DFT results

crystal  symmetry  system  theory  remark  result  experimental value
GeNiTi  Pnma, no. 62  -  PET-OMat-S+D3(BJ) (machine-learned potential)  -  cell volume per atom 13.5 A^3/atom  -
GeHfN8Si4  F-43m, no. 216  -  GFN1-xTB (tight binding)  -  bulk modulus K 193 GPa  -
CdO6Sn2Zn  R3, no. 146  -  PBE  -  me* 0.18 m_0  -
BaO6Ru2Sr  Amm2, no. 38  -  SevenNet-l3i5 (machine-learned potential)  -  cell volume per atom 13.1 A^3/atom  -
O6Si2Zr  C222, no. 21  biaxial ε∥ = +4.5%, (010) plane  PBE  -  length of lattice vector a 5.447 Å; unit cell dimension b 9.423 Å; unit-cell edge length c 6.312 Å; density 2.495 g/cm³; average nearest-neighbor distance 1.683 Å; shortest center-to-vertex distance in the O coordination polyhedron 1.642 Å  -
Br2Ti  -  two-dimensional crystal  WC  doubtful: the gap is so narrow that the bands may be inverted  orientationally averaged effective hole mass (harmonic average) 1.793 m_0  -
CdS4Zn3  P3m1, no. 156  uniaxially strained by -1.2% along [1-100]  PET-OMat-S (machine-learned potential)  -  E_strained − E_unstrained 0.719 meV per atom; uniaxial stress σ (positive in tension) -0.895 GPa  -
Al2NbRu4Ti  Pmm2, no. 25  -  PET-OMat-S (machine-learned potential)  -  lowest optical phonon frequency at Γ (imaginary shown as negative) 114.3 1/cm  -
4H-BaMnO3  -  biaxial ε∥ = -1.5%, (11-20) plane  PET-OMat-S (machine-learned potential)  not the ground state  cell volume per atom 13.1 A^3/atom  unstrained BaMnO3 (R-3m): volume = 12.93 Å³/atom (diffraction)
Hf2PtSi4V  Pm, no. 6  uniaxially strained by +2% along [100]  r2SCAN  -  length of lattice vector a 5.180 Å; unit cell dimension b 3.587 Å; unit-cell edge length c 6.917 Å; density 9.279 g/cm³; average nearest-neighbor distance 2.506 Å; shortest center-to-vertex distance in the V coordination polyhedron 2.499 Å  -
AuIn3Sn  Cm, no. 8  biaxial ε∥ = -1.2%, (001) plane  PBEsol  -  length of lattice vector a 21.85 Å; unit cell dimension b 3.455 Å; unit-cell edge length c 3.162 Å; density 9.214 g/cm³; average nearest-neighbor distance 2.986 Å; shortest center-to-vertex distance in the Sn coordination polyhedron 3.104 Å  -
NbSi4Ta2Zr  Pmmm, no. 47  -  PBEsol  -  longest Si–neighbour distance in the first coordination sphere 3.033 Å  -